Simulation summary

K3Cl2Br in P-3m1, no. 164 (+1% biaxial strain in the (0001) plane) was studied in SCAN, where its m_e* equals 0.39 m_e.
Within PBE, HfZrTiN3 in P3m1, no. 156 (+1.5% biaxial strain in the (0001) plane) is found to have an atomic volume of 11.4 A^3/atom.
Within EAM (force field), Mg7Zr in Fm-3m, no. 225 (remark: without LO-TO splitting) is found to have a maximum zone-center phonon frequency (no LO-TO splitting) of 300 cm^-1.
Within PBE, Y4Sb2S3 in P-43m, no. 215 is found to have a ΔE_f of -1.06 eV/atom.
Within LDA, MoSnS2Te2 in P-6m2, no. 187 (at 1.5 GPa) is found to have an atomic volume of 21.4 A^3/atom.
Within rev-vdW-DF2, SnMoSe4 in P-6m2, no. 187 (-3% biaxial strain in the (0001) plane) is found to have an a-axis length of 3.416 Å, a lattice parameter c of 13.42 Å, a density of 6.495 g/cc, a mean nearest-neighbour (NN) spacing of 2.665 Å, a shortest Sn–neighbor distance in the first coordination shell of 2.766 Å and a longest Sn–X distance (X = first-shell neighbor) of 2.766 Å.
Within GLLB-SC, WMoSe4 in P-6m2 is found to have a theoretical bandgap of 1.23 eV. Experiment gives Mo0.5W0.5Se2 (monolayer, P63/mmc) an optical gap of 1.57 eV (monolayer, 300 K, photoluminescence).
Li4TiO4 in Cmcm, no. 63 (-0.5% uniaxial strain along [001]) was studied in PBE, where its strain energy equals 0.109 meV atom⁻¹ and its stress along the uniaxial loading direction (positive for tension) equals -0.644 GPa.
W5Mo2 in Fmmm (+3.6% uniaxial strain along [010]) was studied in vdW-DF2, where its near-Fermi-level density of states (DOS, window half-width ≈ 0.2 eV) equals 0.566 states/eV per atom.
Te2V2O9 in Fdd2, no. 43 (+2% biaxial strain in the (001) plane) was studied in PBE (remark: doubtful), where its harmonic mean of the directional hole effective masses equals 2.980 m_e.
Within PBEsol, ErRePt4 in F-43m, no. 216 is found to have a total magnetic moment per atom of 0.81 μB per atom.
Within MACE-MPA-0 (machine-learned potential), rutile SnO2 in P42/mnm (+3% uniaxial strain along [001]) is found to have a strain energy of 8.651 meV atom⁻¹ and a stress along the uniaxial loading direction (positive for tension) of 7.336 GPa.
6H-SiC in P63mc (-1% biaxial strain in the (10-10) plane) was studied in PBE, where its atomic volume equals 10.3 A^3/atom. As measured, unstrained SiC (6-layer polytype, P63mc) has a volume of 10.36 Å³/atom (diffraction).
Within HSE06, a free-standing 2D crystal of BiAs5Se2Te7 (on the lattice of BiSb5Se2Te7) is found to have a conduction band minimum below the vacuum level of 4.92 eV.
Within LDA, beta-ZrNCl is found to have a one-third of the trace of the high-frequency dielectric tensor of 5.741, a long-wavelength index of refraction (isotropic average) of 2.396 and a birefringence (n_e − n_o) of -0.461. In the lab, it shows an electronic permittivity of 5 (in the basal plane, optical reflectivity).
MoSn2 in P6_222, no. 180 (+1.6% biaxial strain in the (0001) plane, other dimensions held) was studied in PBEsol, where its mean nearest-neighbour (NN) spacing equals 2.893 Å, its shortest Sn–neighbor distance in the first coordination shell equals 2.893 Å and its longest Sn–X distance (X = first-shell neighbor) equals 3.095 Å.